Simulation summary

YCo2B2 in I4/mmm
functional: GGA-PBE
lattice constant a: 3.546 angstrom
lattice parameter c: 9.422 angstrom
density: 6.402 g/cc
average nearest-neighbor distance: 2.176 angstrom
smallest interatomic separation: 1.998 angstrom
observed: a = 3.561, c = 9.353 Å (body-centred tetragonal)

Cd2SSe in P4/mmm
functional: DFT-LDA
lattice constant a: 3.867 angstrom
lattice parameter c: 5.477 angstrom
density: 6.808 g/cc
average nearest-neighbor distance: 2.735 angstrom
smallest interatomic separation: 2.735 angstrom

TiMo3Al2C2 in P3m1, B substituting for C (next to 3 Mo and 3 Ti), 1 in 8
functional: GGA-PBEsol
lattice constant a: 3.011 angstrom
lattice parameter c: 13.43 angstrom
⟨d⟩ from the doped site to its 6 NNs: 2.127 angstrom
change in average atomic volume: 0.609 %

Bi2TeSe in P3m1, S substituting for Se (site 1 of 3), 1 in 9
functional: PBE+D3(BJ)
lattice constant a: 4.314 angstrom
lattice parameter c: 23.07 angstrom
⟨d⟩ from the doped site to its 3 NNs: 2.811 angstrom
change in average atomic volume: -0.497 %

YPtSb in F-43m
functional: GGA-PBE
lattice constant a: 6.620 angstrom
observed: a = 6.516 Å (diffraction)

TaNb3Ru4 in Cmmm
functional: GGA-PBEsol
lattice constant a: 6.808 angstrom
b: 11.89 angstrom
lattice parameter c: 3.054 angstrom
density: 11.61 g/cc
average nearest-neighbor distance: 2.658 angstrom
smallest interatomic separation: 2.628 angstrom

CaHfCu7Hg3 in Pm, Ag replacing Cu (site 1 of 7), 14.3% Ag substitution
functional: GGA-PBEsol
lattice constant a: 5.125 angstrom
b: 4.120 angstrom
lattice parameter c: 9.663 angstrom
⟨d⟩ from the doped site to its 10 NNs: 2.780 angstrom
change in average atomic volume: 3.445 %

Mg4ZnO5 in R-3m, Ag replacing Mg (site 2 of 2), substituted fraction x = 1/16
functional: GGA-PBE
lattice constant a: 3.036 angstrom
lattice parameter c: 37.19 angstrom
⟨d⟩ from the doped site to its 6 NNs: 2.268 angstrom
change in average atomic volume: 1.976 %